Calculated properties

Task: estimate the r2SCAN+SOC result for the (11-20) surface of CdAlSbS (space group R3m) (8.5 Å film) (remark: doubtful: it includes the strain energy of another functional's geometry).
Answer: surface energy γ 0.5 J/m^2

Task: estimate the MACE-MPA-0 (machine-learned potential) result for Tl2CdTiO4 (space group I-4).
Answer: atomic volume 20 Å^3/atom

Q: What does PET-OMat-S+D3(BJ) (machine-learned potential) give for GaBSi4P2 (space group I-4)?
A: The Voigt–Reuss–Hill shear modulus is 64.97 GPa, the VRH-averaged elastic modulus E is 160.0 GPa, the largest normal-mode wavenumber at the simulation cell's Brillouin-zone center is 688.1 cm-1, the ΔE_mix vs. I-42d BSi2P and I-42d GaSi2P is 58.30 meV/atom, the Poisson's ratio (Hill) is 0.231 and the empirically estimated Vickers hardness is 9.810 GPa.

In the lab, bulk AgSbS2 (miargyrite, monoclinic, Cc) shows a band gap of 1.72 eV (powder, diffuse reflectance spectroscopy).
Task: estimate the HSE result for the (100) facet of silver antimony disulfide (space group Pnma) (12.3 Å film).
Answer: theoretical Eg^dir 1.332 eV